## Si$_{2}$CO$_{2}$ (P3, #143)
r2SCAN+rVV10 results
average volume per atom: 13.7 Å³/atom

## ZrO$_{2}$ (C2/c, #15), no spin
DFT (r2SCAN) results
average volume per atom: 15.6 Å³/atom
lab value: ZrO2 (P21/c): volume 11.74 Å³/atom (diffraction)

## Na$_{2}$NbSbO$_{6}$ (R3, #146)
DFT (r2SCAN) results
average volume per atom: 12.9 Å³/atom

## Ca$_{3}$Y$_{2}$Sb$_{4}$ (R3, #146)
DFT (r2SCAN) results
average volume per atom: 30.3 Å³/atom

## Mg4BAsSe4 (Pca21)
r2SCAN+rVV10 results
average volume per atom: 19.4 Å³/atom

## CuZr2MoN4 (Cm), no spin
DFT (r2SCAN) results
average volume per atom: 12.4 Å³/atom

## HfSnWSe6 (P21/m)
r2SCAN+rVV10 results
average volume per atom: 24.3 Å³/atom

## Mg$_{2}$MnSnO$_{6}$ (R$\bar{3}$, #148)
r2SCAN+U+rVV10 results
average volume per atom: 10.4 Å³/atom

## CaTiRhAgBi3 (Pmm2)
DFT (r2SCAN) results
average volume per atom: 24.3 Å³/atom

## AuTaWTe$_{5}$ (C2/m, #12)
r2SCAN+rVV10 results
average volume per atom: 27.6 Å³/atom

## Mn$_{2}$AlSn$_{3}$Si$_{3}$ (Cmcm, #63)
DFT (r2SCAN) results
average volume per atom: 17.9 Å³/atom

## Y$_{2}$MnBBi (P2/c, #13)
r2SCAN+rVV10 results
average volume per atom: 21.5 Å³/atom

## Sr8Ti5Tc3O24 (Pmmm)
r2SCAN+U results
average volume per atom: 12.1 Å³/atom

## FeScTaO5 (P-1)
r2SCAN+U results
average volume per atom: 11.9 Å³/atom

## NiMnTe$_{3}$ (Cm, #8)
r2SCAN+rVV10 results
average volume per atom: 23.5 Å³/atom

## NiCu$_{6}$Sn (Pmmn, #59), no spin
DFT (r2SCAN) results
average volume per atom: 12.7 Å³/atom